Simulation summary

chalcopyrite AgAlTe₂ (under biaxial strain of +3% in the (100) plane, other dimensions fixed) was studied in r2SCAN-L, where its me* equals 0.13 m₀.
Within GGA-PBEsol, tetragonal K₂VFCl₄ (P4/mmm) is found to have a formation enthalpy of -1.95 eV per atom.
Within PET-OMat-S (machine-learned potential), triclinic Sn₂BiSbTe₅ (P1) (P1 atomic arrangement with 67% mixed pairs) is found to have a shear modulus (VRH average) of 15.64 GPa, a Hill Young's modulus EH of 38.69 GPa, a largest normal-mode wavenumber at the simulation cell's Brillouin-zone center of 140.6 cm⁻¹, a total energy with respect to the Cm-ordered phase of 0.503 meV atom⁻¹, a Hill-averaged Poisson ratio of 0.237 and a polycrystalline longitudinal elastic wave velocity vl of 2.693 km s⁻¹.
Within rVV10, tetragonal Mn₂CoGe (P4/mmm) (-3% (001) biaxial strain) is found to have a net magnetic moment μ of 1.22 μB/atom. When unstrained Mn2CoGe (F-43m) is measured, the saturation moment per atom is 0.7475 μB (polycrystal, 5 K, SQUID).
Within SevenNet-0 (machine-learned potential), orthorhombic La₂Ag₃Pd (Pmm2) is found to have a V/N of 24.5 A^3/atom.
tetragonal NaAgTlAlS₄ (I4̄) (fixed CuAgTlAlS₄ cell) was studied in HSE06 hybrid DFT, where its computed band-gap energy equals 2.52 eV.
Within r2SCAN meta-GGA, rhombohedral NaYSSe (R3m) is found to have a hole eff. mass (directional harmonic avg.) of 0.573 m₀ and a median optical excitation energy of 6.248 eV.
Within vdW-DF2, tetragonal Nb₁₀FeCo (I4/mmm) is found to have a net magnetic moment μ of 0.07 μB/atom.
hexagonal TiNb₂AlC₂ (P6₃/mmc) was studied in MS1, where its formation enthalpy equals -0.69 eV per atom.
tetragonal CeSi₂ (I4₁/amd) was studied in PBEsol+U, where its computed band-gap energy equals 0.00 eV. As measured, it has a band gap of 0 eV (a metal, no gap).
Within GGA-PBEsol, rhombohedral SrCoF₆ (R3̄m) is found to have a mean density of states in a window of roughly ±0.2 eV centred on EF of 0.773 states/eV per atom, a spin polarization around the Fermi energy of -99.97 % and a largest on-site spin moment of 0.734 Bohr magnetons.
orthorhombic V₃CAs (Cmcm) was studied in PET-OMAD-S (machine-learned potential), where its V/N equals 11.7 A^3/atom. As measured, V3CAs (Cmcm) has a volume of 12.21 Å³/atom (diffraction).